crystal; space group; case; method; result; observed
rhombohedral LaFeO3; R-3c; (11-20) surface, ending in 2 O over O; r²SCAN+U; surface energy σ 1.16 J/m2; -
orthorhombic cesium lead bromide; -; (100) surface, Br-terminated, with Cs beneath, from the bulk band edges; HSE06; E_vac − E_VBM 6.65 eV; CsPbBr3 (Pnma): ionisation energy 5.8 eV (film)